DFT (r2SCAN) gives Li7Mg4Cu7Sb2 (space group P-3m1) a minimum plasma frequency over polarization directions of 0.75 eV and a ratio of the second-largest to the largest principal plasma energy of 1.

r2SCAN+rVV10 gives LiAgTa2O6 (space group R3) an atomic volume of 11.4 Å³/atom.

r2SCAN+rVV10 gives GeNb3S6 (space group P63/mcm) a formation energy from the elements of -1.14 eV/atom.

r2SCAN+rVV10 predicts that KAlF4 (space group Cmcm) has an atomic volume of 13.4 Å³/atom. Measurements on KAlF4 (P4/mbm) find a volume of 13.06 Å³/atom (diffraction).

r2SCAN+rVV10 gives Cs2HgPdBr6 (space group I4/mmm) a magnetic moment per atom of 0.00 μB/atom.

DFT (r2SCAN) gives LiF (space group R3m) an electronic part of the relative permittivity (εel) of 1.83, a lowest optical phonon frequency at Γ of 35 1/cm, a maximum zone-center phonon frequency with LO-TO splitting of 690 1/cm and a mean infrared-active phonon frequency of 448 1/cm. Experiment gives LiF (phase not stated) an electronic permittivity of 1.96 (4 K).

r2SCAN+rVV10 with independent particles and HSE06's gap, at long wavelengths gives BaPdS2 (space group Cmcm) an independent-particle birefringence Δn in the long-wavelength limit of 0.413 and a static refractive index in the independent-particle approximation of 2.62.

PET-MAD, anharmonic (SCPH), on a structure that the potential relaxed and DFT didn't predicts that SrPdH3 (space group Pm-3m) (temperature: 300) has a lowest static mode wavenumber in the superlattice at 300 K from SCPH using a machine-learned force field of -323 1/cm, a static ω of the softest cell-doubling phonon (T = 300 K, SCPH, ML potential) of -323 1/cm and an anharmonicity measure σ^A at 300 K (SCPH, MLIP) of 0.65.

the RPA on formation and cohesion (on PBE's orbitals) predicts that NaBaIrH6 (space group F-43m) has an E_f (RPA) of -0.54 eV/atom and a cohesive energy in the random-phase approximation of 3.18 eV/atom.

hybrid DFT (HSE06) predicts that dehydrated K-natrolite (K2Al2Si3O10) has a calculated band gap of 6.41 eV.

DFT (PBEsol) gives CaInSe2 (space group P4/nmm) a calculated band gap of 0.00 eV.

DFT (r2SCAN) predicts that Sc2O3 (space group R-3c) has a crystallographic density Dx of 3.92 g/cc, an energy relative to the most stable decomposition products of 37 meV atom⁻¹ and a crystal binding energy relative to isolated atoms of 7.14 eV/atom. When Sc2O3 (Ia-3) is measured, the density is 3.864 g/cm³ (powder, given as specific gravity) and the cohesive energy is 7.07 eV per atom (heats of formation).

r2SCAN, harmonic predicts that Pd2CuZn (space group Fm-3m) (element: Cu) has a lowest zone-centre optical mode frequency calculated with r2SCAN (negative if imaginary) of 158 1/cm, a highest q = 0 phonon frequency from the analytic part of the r2SCAN dynamical matrix of 210 1/cm, a r2SCAN minimum phonon frequency ω_min over cell-doubling modes (< 0 if imaginary) of 64 1/cm, a max. imag. phonon freq. (r2SCAN, listed as negative, 0 if none) of 0 1/cm, a maximum phonon wavenumber at the r2SCAN level of 233 1/cm and a r²SCAN mean phonon frequency of 154 1/cm.

DFT (r2SCAN) gives LiCaCu2Sb2 (space group P-3m1) an electrical resistivity due to phonon scattering at 300 K in the direction of highest conductivity, calculated with r²SCAN of 23.81 μΩ·cm.

DFT (r2SCAN) gives SrIrSb (space group I41md) a calculated band gap of 0.00 eV.

phonons alone in PBEsol, at 300 K predicts that LiRhPtAl (space group F-43m) has a 300 K mean free path of conduction electrons of 37.5 nm.